Computed values

Formula & Symmetry & Method & Result & measured \\
\hline
titanium oxide Ti₂O₃ & P4̄m2 & GGA-PBE & volume 9.3 Å³ per atom & Ti2O3 (R-3c): volume 10.44 Å³/atom (diffraction) \\
sodium sulfide Na₂S & P4/nmm & r²SCAN & calculated band gap 2.80 eV & - \\
AsLiO₃ & Fddd & r²SCAN & volume 9.6 Å³ per atom & AsLiO3 (R-3): volume 9.48 Å³/atom (diffraction) \\
CuP₃Si₂ & Imm2 & GGA-PBE & net moment 0.00 μB per atom & - \\
strontium gallium tantalum oxide Sr₂GaTaO₆ & I4/m & GGA-PBE & density 6.87 g/cm³; energy above competing phases 1 meV/atom; cohesive energy 6.02 eV/atom & - \\
intermetallic SrMnSn & P4/nmm & r2SCAN+rVV10 & density 5.24 g/cm³; energy above competing phases -7 meV/atom; cohesive energy 3.51 eV/atom; states at Fermi level 0.00 per eV per atom & - \\
lutetium thorium manganese carbide LuThMn₂C₂ & P4₂22 & GGA-PBE & energy of formation -0.17 eV per atom & - \\
INa₃Ni₂O₄ & P2₁/m & r²SCAN & volume 14.4 Å³ per atom & - \\